ordered Ba₀.₅Sr₀.₅Hf₀.₅Ti₀.₅O₃ (space group Pmmm, No. 47), -0.75% strain applied along the [001] axis / DFT-PBEsol (remark: doubtful: the result may have an error that comes from the set-up or the analysis) / mean electron effective mass: 0.66 electron masses
Fe₇Ru (space group P-6m2, No. 187) / SCAN / volume: 10 Å³ per atom
ordered BaZr₀.₅Ti₀.₅O₃ (space group Fm-3m, No. 225) / rSCAN / calculated band gap: 2.8 eV [lab value: BaZr0.5Ti0.5O3 (alloy, Pm-3m): band gap 3.3 eV (diffuse reflectance)]
GeNiPd (space group Pmn2₁, No. 31) / DFT-PBE (remark: doubtful: it includes the strain energy of another functional's geometry) / formation energy: -0.3 eV per atom
MnN (space group I-4m2) / revPBE / density of states within about 0.4 eV of the Fermi level: 0.801 states/eV per atom / largest spin moment on one atom: 1.811 μB [lab value: MnN (theta-MnN, tetragonally distorted NaCl type, I4/mmm): ordered moment 3.3 μB (for Mn, 300 K, neutron powder diffraction)]
CdCl₂, 2D form / DFT-HSE06 / calculated band gap: 5.3 eV
BrINbO, 2D form, strained -1.5% along both in-plane axes / HSE06@PBE / calculated band gap: 1.7 eV
CLi₆S (space group P-6m2, No. 187) / SevenNet-l3i5 (machine-learned potential) / volume: 13 Å³ per atom
HgLu (space group Pm-3m, No. 221), with the lattice vectors of LuAu / DFT-PBE / elastic constant C44: 58.65 GPa / Drude plasma energy (mean over directions): 5.138 eV / resistivity times mean free path, ρλ (mean over directions): 11.69 10⁻¹⁶ Ω m² / Poisson's ratio (Hill average): 0.351 / longitudinal speed of sound in a polycrystal: 3.368 km/s / transverse speed of sound in a polycrystal: 1.616 km/s
ordered Ga₁.₅Al₀.₅O₃ (space group R3, No. 146), -1.5% (0001) biaxial strain / DFT-PBE / volume: 10 Å³ per atom
O₃Sc₄Se₃ (space group P2/m, No. 10), with the lattice vectors of Sc₄O₃S₃ / DFT-PBE / density of states within about 0.2 eV of the Fermi level: 0.248 states/eV per atom
LiCoF4 (space group P21/c), +1% uniaxial strain along [100] / MACE-MPA-0 (machine-learned potential) (remark: not the ground state) / volume: 12 Å³ per atom [lab value: unstrained LiCoF4 (P21/c): volume 10.61 Å³/atom (diffraction)]